Simulation summary

| crystal | symmetry | case | functional | remark | result | measured |
|---|---|---|---|---|---|---|
| cubic KSn2 | Fd-3m | - | SevenNet-0 (machine-learned potential) | - | VRH shear modulus G 10.92 GPa; polycrystalline Young's modulus (Hill) 29.30 GPa; elastic tensor component C11 40.50 GPa; elastic tensor component C12 26.01 GPa; elastic tensor component C44 14.37 GPa; ν_VRH 0.342 | - |
| MgP2W2O10 | P1 | - | PET-OMat-S (machine-learned potential) | - | VRH shear modulus G 44.51 GPa; polycrystalline Young's modulus (Hill) 113.0 GPa | - |
| Cs2BrI | P4/mmm | - | PET-MAD-S 1.6+D3(BJ) (machine-learned potential) | - | VRH shear modulus G 9.66 GPa; polycrystalline Young's modulus (Hill) 23.46 GPa; elastic tensor component C11 28.36 GPa; elastic tensor component C12 5.94 GPa; elastic tensor component C13 6.39 GPa; elastic tensor component C33 28.67 GPa | - |
| Ni2GeSi | Pmc21 | - | SevenNet-0 (machine-learned potential) | - | VRH shear modulus G 35.46 GPa; polycrystalline Young's modulus (Hill) 98.53 GPa | - |
| CuAu-ordered InGaSb2 | - | - | PBEsol | doubtful | VRH shear modulus G 22.55 GPa; polycrystalline Young's modulus (Hill) 58.27 GPa; elastic tensor component C11 76.71 GPa; elastic tensor component C12 27.31 GPa; elastic tensor component C13 35.38 GPa; elastic tensor component C33 70.28 GPa | - |
| orthorhombic Ge3Sn3N8 | Imm2 | - | PET-MAD-S 1.6 (machine-learned potential) | - | VRH shear modulus G 120.6 GPa; polycrystalline Young's modulus (Hill) 301.7 GPa; ν_VRH 0.250; Vickers hardness H_V from an empirical formula 18.22 GPa; aggregate compressional wave velocity V_P 7.179 km/s; polycrystalline shear wave velocity 4.143 km/s | - |
| tetragonal HfWC2 | P4/mmm | cell parameters taken from HfTiC2 | PET-OMAD-S (machine-learned potential) | - | VRH shear modulus G 147.5 GPa; polycrystalline Young's modulus (Hill) 377.5 GPa; elastic tensor component C11 481.2 GPa; elastic tensor component C12 241.0 GPa; elastic tensor component C13 131.5 GPa; elastic tensor component C33 596.3 GPa | - |
| orthorhombic CdHgSeTe | Pmm2 | - | PET-OMat-S (machine-learned potential) | - | VRH shear modulus G 13.65 GPa; polycrystalline Young's modulus (Hill) 36.52 GPa; ν_VRH 0.338; aggregate compressional wave velocity V_P 2.940 km/s; polycrystalline shear wave velocity 1.455 km/s; Θ_D (elastic) 150.9 K | - |
| cubic Y3TlZnP4 | P-43m | - | SevenNet-0 (machine-learned potential) | - | VRH shear modulus G 6.34 GPa; polycrystalline Young's modulus (Hill) 18.13 GPa; elastic tensor component C11 61.41 GPa; elastic tensor component C12 33.72 GPa; elastic tensor component C44 3.53 GPa | - |
| trigonal Pb6S5Se | P-3m1 | - | PET-OMat-S (machine-learned potential) | - | VRH shear modulus G 25.76 GPa; polycrystalline Young's modulus (Hill) 65.56 GPa; elastic tensor component C11 80.30 GPa; elastic tensor component C12 25.42 GPa; elastic tensor component C13 38.03 GPa; elastic tensor component C33 68.96 GPa | - |
| hexagonal gadolinium oxide | P-3m1 | - | PET-OMat-S+D3(BJ) (machine-learned potential) | - | VRH shear modulus G 44.51 GPa; polycrystalline Young's modulus (Hill) 120.5 GPa; elastic tensor component C11 233.5 GPa; elastic tensor component C12 143.1 GPa; elastic tensor component C13 92.87 GPa; elastic tensor component C33 160.1 GPa | Gd2O3 (monoclinic, C2/m): shear modulus = 58 GPa (polycrystal, 293 K, zero porosity, read from graph); Gd2O3 (phase not stated): Young's modulus = 124 GPa (ceramic, containing about 2% Tb, sintered at 1500 C) |
| trigonal Ge5Si7 | P3m1 | - | GFN1-xTB (tight binding) | - | VRH shear modulus G 38.52 GPa; polycrystalline Young's modulus (Hill) 99.14 GPa; elastic tensor component C11 135.8 GPa; elastic tensor component C12 54.26 GPa; elastic tensor component C13 40.80 GPa; elastic tensor component C33 154.7 GPa | - |
| wurtzite mercury telluride | - | - | PET-MAD-S 1.6+D3(BJ) (machine-learned potential) | - | VRH shear modulus G 13.07 GPa; polycrystalline Young's modulus (Hill) 35.53 GPa; elastic tensor component C11 60.53 GPa; elastic tensor component C12 36.33 GPa; elastic tensor component C13 27.02 GPa; elastic tensor component C33 76.18 GPa | HgTe (F-43m): shear modulus = 14.7 GPa, Young's modulus = 39.4 GPa (290 K, Hill average from single-crystal stiffnesses) |
| tetragonal In2PAs | P-4m2 | - | r²SCAN+D3(BJ) | - | VRH shear modulus G 32.26 GPa; polycrystalline Young's modulus (Hill) 83.16 GPa; elastic tensor component C11 116.1 GPa; elastic tensor component C12 28.71 GPa; elastic tensor component C13 51.82 GPa | - |
| Ga2CS | P3m1 | - | PET-OMAD-S (machine-learned potential) | - | VRH shear modulus G 55.87 GPa; polycrystalline Young's modulus (Hill) 138.7 GPa; elastic tensor component C11 209.8 GPa; elastic tensor component C12 62.30 GPa; elastic tensor component C13 30.29 GPa; elastic tensor component C33 156.0 GPa | - |
| Ge5SnN8 | Pm | - | PET-OMat-S (machine-learned potential) | - | VRH shear modulus G 66.65 GPa; polycrystalline Young's modulus (Hill) 173.2 GPa | - |
| cubic cesium manganese fluoride | Pm-3m | cell parameters taken from CsCdF3 | r2SCAN | - | VRH shear modulus G 23.58 GPa; polycrystalline Young's modulus (Hill) 59.19 GPa; elastic tensor component C11 62.25 GPa; elastic tensor component C12 29.29 GPa; elastic tensor component C44 29.97 GPa; maximum local spin moment 4.647 μB | unstrained CsMnF3 (Pm-3m): ordered moment = 4.77 μB (for Mn, 10 K, neutron powder diffraction) |
| trigonal PbAl2TiO6 | P-3m1 | - | SevenNet-l3i5 (machine-learned potential) | - | VRH shear modulus G 50.99 GPa; polycrystalline Young's modulus (Hill) 136.8 GPa; elastic tensor component C11 171.2 GPa; elastic tensor component C12 100.4 GPa; elastic tensor component C13 133.8 GPa; elastic tensor component C33 290.7 GPa | - |
| monoclinic K2BiSbTe4 | C2/m | - | PET-OMat-S (machine-learned potential) | - | VRH shear modulus G 14.62 GPa; polycrystalline Young's modulus (Hill) 36.64 GPa; ν_VRH 0.253; aggregate compressional wave velocity V_P 2.942 km/s; polycrystalline shear wave velocity 1.691 km/s; Θ_D (elastic) 167.3 K | - |
| monoclinic MgZnAs2O7 | C2 | C2 ordering, 33% unlike pairs | SevenNet-0+D3(BJ) (machine-learned potential) | - | VRH shear modulus G 41.79 GPa; polycrystalline Young's modulus (Hill) 111.4 GPa; highest Γ-point phonon frequency of the simulation cell 903.9 cm-1; ν_VRH 0.333; aggregate compressional wave velocity V_P 6.146 km/s; polycrystalline shear wave velocity 3.076 km/s | - |
| ferroelectric lithium niobate | R3c | - | SevenNet-0+D3(BJ) (machine-learned potential) | - | VRH shear modulus G 50.45 GPa; polycrystalline Young's modulus (Hill) 130.3 GPa; elastic tensor component C11 171.4 GPa; elastic tensor component C12 65.94 GPa; elastic tensor component C13 67.24 GPa; elastic tensor component C33 193.4 GPa | shear modulus = 66.2 GPa (trigonal, single crystal, 293 K, Hill average of single-crystal constants, adiabatic, resonance), Young's modulus = 170 GPa, C11 = 200 GPa (trigonal, single crystal, 298 K, adiabatic), C12 = 53 GPa (single crystal, constant field), C13 = 75 GPa (trigonal, single crystal, 293 K, ultrasonic), C33 = 245 GPa (single crystal) |
| tetragonal Cs2PbHgBr6 | P4/mmm | - | PET-OMat-S (machine-learned potential) | - | VRH shear modulus G 8.11 GPa; polycrystalline Young's modulus (Hill) 21.36 GPa; elastic tensor component C11 38.37 GPa; elastic tensor component C12 8.04 GPa; elastic tensor component C13 10.73 GPa; elastic tensor component C33 39.32 GPa | - |
| tetragonal aluminum arsenate | I-4 | - | PBE | - | VRH shear modulus G 18.80 GPa; polycrystalline Young's modulus (Hill) 44.58 GPa; elastic tensor component C11 56.87 GPa; elastic tensor component C12 -9.63 GPa; elastic tensor component C13 18.70 GPa | - |
| rock-salt aluminum phosphide | Fm-3m | - | GFN1-xTB (tight binding) | - | VRH shear modulus G 39.66 GPa; polycrystalline Young's modulus (Hill) 103.4 GPa; elastic tensor component C11 159.8 GPa; elastic tensor component C12 51.45 GPa; elastic tensor component C44 32.12 GPa | - |
| face-centered cubic iridium | - | - | GFN1-xTB (tight binding) | - | VRH shear modulus G 108.5 GPa; polycrystalline Young's modulus (Hill) 277.7 GPa; elastic tensor component C11 348.3 GPa; elastic tensor component C12 141.7 GPa; elastic tensor component C44 112.0 GPa | shear modulus = 210 GPa (fcc, 298 K, annealed), Young's modulus = 510 GPa, C11 = 580 GPa (fcc, 298 K), C12 = 242 GPa (single crystal, 300 K), C44 = 256 GPa (single crystal, 300 K) |
| orthorhombic Ta2Nb3C5 | Immm | - | MACE-MPA-0 (machine-learned potential) | - | VRH shear modulus G 196.3 GPa; polycrystalline Young's modulus (Hill) 497.3 GPa; ν_VRH 0.267; aggregate compressional wave velocity V_P 7.755 km/s; polycrystalline shear wave velocity 4.373 km/s; Θ_D (elastic) 644.7 K | - |
| cubic strontium titanate | Pm-3m | - | MACE-MPA-0 (machine-learned potential) | - | VRH shear modulus G 108.2 GPa; polycrystalline Young's modulus (Hill) 268.9 GPa; elastic tensor component C11 313.9 GPa; elastic tensor component C12 103.9 GPa; elastic tensor component C44 110.5 GPa | shear modulus = 117 GPa (perovskite, isotropic aggregate), Young's modulus = 285 GPa, C11 = 316 GPa (cubic perovskite), C12 = 102 GPa (single crystal), C44 = 127 GPa (cubic) |
| tetragonal CdZnTe2 | P-4m2 | - | PET-OMAD-S (machine-learned potential) | - | VRH shear modulus G 18.05 GPa; polycrystalline Young's modulus (Hill) 47.45 GPa; elastic tensor component C11 70.81 GPa; elastic tensor component C12 20.07 GPa; elastic tensor component C13 35.76 GPa; elastic tensor component C33 59.38 GPa | - |
| alpha-cesium chloride | Pm-3m | - | SevenNet-0 (machine-learned potential) | - | VRH shear modulus G 5.69 GPa; polycrystalline Young's modulus (Hill) 14.96 GPa; elastic tensor component C11 27.87 GPa; elastic tensor component C12 6.28 GPa; elastic tensor component C44 3.59 GPa; ν_VRH 0.315 | shear modulus = 10.1 GPa, Young's modulus = 25 GPa (cubic, 293 K, polycrystal average from single-crystal data), C11 = 36.4 GPa (single crystal, 293 K, ultrasonic), C12 = 8.82 GPa (CsCl type, single crystal, 298 K), C44 = 8.07 GPa, Poisson's ratio = 0.27 (cubic, 293 K, polycrystal average from single-crystal data) |
| tetragonal Pb8SnSiGe2 | I4/mmm | - | PET-OMat-S (machine-learned potential) | - | VRH shear modulus G 3.46 GPa; polycrystalline Young's modulus (Hill) 10.09 GPa; elastic tensor component C11 49.10 GPa; elastic tensor component C12 35.52 GPa; elastic tensor component C13 33.80 GPa; elastic tensor component C33 49.22 GPa | - |
| monoclinic Ca2PbSnO6 | C2/m | - | MACE-MPA-0 (machine-learned potential) | - | VRH shear modulus G 58.29 GPa; polycrystalline Young's modulus (Hill) 153.0 GPa | - |
| rhombohedral CdMnSSe | R3m | - | MACE-MPA-0 (machine-learned potential) | not the ground state | VRH shear modulus G 25.21 GPa; polycrystalline Young's modulus (Hill) 67.13 GPa; elastic tensor component C11 101.7 GPa; elastic tensor component C12 48.19 GPa; elastic tensor component C13 49.73 GPa; elastic tensor component C33 99.21 GPa | - |